With DD-r2SCANH, we obtain for reidite (zirconium silicate) (under 4 GPa pressure) a theoretical Eg of 6.96 eV. Measurements on ZrSiO4 (I41/amd) at ambient pressure find a band gap of 7.1 eV (estimate from synchrotron-excited luminescence spectra).

With MACE-MPA-0 (machine-learned potential), we obtain for Cu2HgAl2S5 in Cm a lowest optical phonon frequency at Γ (imaginary shown as negative) of 33.27 cm^-1.

Calculations on cubic Co2FeAl in Fm-3m, cubic with r2SCAN meta-GGA yield a N(E) within ~0.2 eV of EF of 0.381 states/eV per atom, an average band velocity magnitude at EF of 4.926 10⁵ m/s, a spin polarization P close to the Fermi level of -9.44 % and a max. atomic spin moment ms of 3.058 Bohr magnetons. Experimentally, CoFe0.5Al0.5 (Pm-3m) has an ordered moment of 2.68 μB (film, 10 nm, for Fe, 300 K, XMCD sum rules).

With r2SCAN meta-GGA, we obtain for monoclinic ordered Mg0.25Zn0.75Se0.125S0.125Te0.75 in Cm, monoclinic (with the lattice vectors of Cd2Zn6SeSTe6) a CBM effective mass of 0.14 m_e.